* Mo5 Ta1 W2 (#131): MS1 computed band gap 0.0 eV
* Cd1 Mg4 Te5 (#160), neutral Te vacancy (V_Te) (site 3 of 5), 30-atom simulation cell: HSE06 mean outward shift of the defect site's first shell of neighbours -0.328 Å, largest shift of a host atom 0.481 Å
* Cu2 Ge1 Te3 (#1), neutral Ge vacancy (V_Ge) (site 1 of 4), 24-atom simulation cell: HSE06 density of states within about 0.4 eV of the Fermi level 0.361 states/eV per atom
* Fe3 La1 O9 Sr2 (#164): SCAN net moment 0.8 μB/atom
* Cu1 Rh3 Zn2, thin film exposing the (010) face, t_film ≈ 13 Å, surface ∥ parent {110}_cubic, outermost Cu → Au: HSE06 density of states within about 0.2 eV of the Fermi level 0.641 states/eV per atom
* (11-20) C1 N3 Zr4 surface (#164), t_film = 8.0 Å: PET-OMat-S (machine-learned potential) surface energy 2.2 J/m2
* ε-GaSe, Na substitutional on Ga (Na_Ga) (site 1 of 2), 1 out of 16: HSE06+D3(BJ) computed widest gap near the Fermi level 0.833 eV, computed gap between filled and empty levels 0.833 eV; vs measured: undoped GaSe (P-6m2): band gap = 2.0 eV (300 K)
* (10-10) Ge1 In1 O3 surface (#162), t_film = 18.5 Å: LDA computed band gap 1.1 eV